formula; symmetry; system; method; result; experiment
RTA (RbTiO₅As); -; -; revPBE+D3; "unit-cell parameter a 13.354 angstrom; unit cell dimension b 6.753 angstrom; c-axis lattice parameter 10.770 angstrom"; a = 13.218, b = 6.65, c = 10.761 Å (10 K, diffraction, on the paper's own axes)
rock-salt TmTe; Fm-3m; 4f electrons in the valence; PBE0; theoretical energy gap 1.48 eV; band gap 0.3 eV (4f-5d gap)
GaSb; -; structure relaxed with r2SCAN+rVV10; HISS; theoretical direct gap Eg^dir 1.20 eV; band gap 0.81 eV (zincblende, 4 K)
C14 Laves phase Cr₂Ti; -; -; rev-vdW-DF2; formation energy from the elements -0.09 eV/atom; -